Computed values

Ti2TaWAl8 (#44), +1.5% uniaxial strain along [100]; PET-OMat-S (machine-learned potential); atomic volume 16 Å³/atom
MgCdZn2O4 (Pm); SevenNet-l3i5 (machine-learned potential); heat of formation -1.6 eV atom⁻¹
WHfSe2Te2 (#187); vdW-DF-C09; heat of formation -0.5 eV atom⁻¹
beta-quartz GeO2; GGA-PBEsol; atomic volume 16 Å³/atom; vs measured: GeO2 (P42/mnm): volume 9.26 Å³/atom (diffraction)
SnGeSi4N8 (#6); GFN1-xTB (tight binding); incompressibility 137 GPa
InGaN2 (P3m1), +1.5% biaxial strain in the (11-20) plane; GGA-PBEsol; total energy per atom referenced to zero strain 5.261 meV per atom; average in-plane normal stress (+ tensile, − compressive) 4.295 GPa
B2 NiMn (Pm-3m); rSCAN; atomic volume 12 Å³/atom; vs measured: volume 13.23 Å³/atom (diffraction)
wurtzite InAs; HSE06; calculated lowest direct bandgap 0.206 eV; vs measured: InAs (wurtzite, P63mc): band gap 0.48 eV (nanostructure, 10 K, polarized photocurrent spectroscopy)
CuAu-I-type MnPt; GGA-PBEsol (remark: not the ground state); polycrystalline longitudinal sound velocity 4.379 km s⁻¹; transverse sound velocity v_t of the polycrystalline aggregate 2.288 km s⁻¹; Debye temperature Θ_D from the average sound velocity 313.3 K
NaScF4 (#166); rSCAN; atomic volume 12 Å³/atom; vs measured: NaScF4 (P31): volume 12.50 Å³/atom (293 K, diffraction)
wurtzite AlN (P63mc), -1.6% biaxial strain in the (0001) plane; MEAM (force field); atomic volume 10 Å³/atom; vs measured: unstrained AlN (P63mc): volume 10.43 Å³/atom (diffraction)
InGaPAs (R3m), +1.5% biaxial strain in the (0001) plane; LDA; total energy per atom referenced to zero strain 4.432 meV per atom; average in-plane normal stress (+ tensile, − compressive) 2.039 GPa
defect chalcopyrite ZnGa2S4 (#82); MACE-MPA-0+D3(BJ) (machine-learned potential); heat of formation -0.8 eV atom⁻¹
Hg2SeTe (#160); GGA-PBE; atomic volume 34 Å³/atom
TiSnS4 (#119), at 1.5 GPa; GGA-PBE; atomic volume 24 Å³/atom
GdRu3 (#221); WC; DOS within ~0.2 eV of E_F 1.288 states/eV per atom; ⟨v_F⟩ 4.044 10⁵ m/s; spin polarization P close to the Fermi level 26.54 %; largest single-site spin moment (m_max) 6.852 μB